Computed values

- TaIrO₄ (Cmmm): r2SCAN meta-GGA V/N 11.3 A^3/atom
- CdCoCl₄ (C2/m): rev-vdW-DF2 V/N 22.5 A^3/atom
- Mg₂ZnCl₆ (C2/m): PET-OMAD-S+D3(BJ) (machine-learned potential) V/N 20.6 A^3/atom
- CdO (Fm3̄m): DFT (PBEsol) V/N 13.0 A^3/atom; vs observed: volume 12.94 Å³/atom (diffraction)